K2ZnC2O6 (space group R-3m); MACE-MPA-0 (machine-learned potential); atomic volume: 13.2 A^3/atom
CuAu-type InGaAs2, +1.5% biaxial strain parallel to (001); SevenNet-l3i5 (machine-learned potential); atomic volume: 27.1 A^3/atom
beta1-NiZn (space group P4/mmm); DFT-PBE; atomic volume: 12.0 A^3/atom [experiment: volume 12.19 Å³/atom (diffraction)]
Rb4Ca3CdCl12 (space group Im-3m, cubic), ε_[001] = +0.75%, uniaxial; DFT (LDA); atomic volume: 28.1 A^3/atom
monoclinic Gd2O3 (space group C2/m), -3.6% biaxial strain in the (001) plane; DFT-PBEsol; atomic volume: 13.5 A^3/atom [experiment: unstrained Gd2O3 (Ia-3): volume 15.70 Å³/atom (diffraction)]
V3Mn3Ga2N2 (space group P-4m2, tetragonal), -1.5% biaxial strain parallel to (110); DFT-PBE; atomic volume: 11.4 A^3/atom
cubic ceria, ε_[110] = +1%, uniaxial; DFT-PBE; atomic volume: 13.7 A^3/atom [experiment: unstrained CeO2 (Fm-3m): volume 13.19 Å³/atom (295 K, diffraction)]
soda niter (sodium nitrate), ε_[11-20] = -0.5%, uniaxial; PET-MAD-S 1.6 (machine-learned potential); atomic volume: 12.2 A^3/atom [experiment: unstrained NaNO3 (R-3c): volume 12.69 Å³/atom (diffraction)]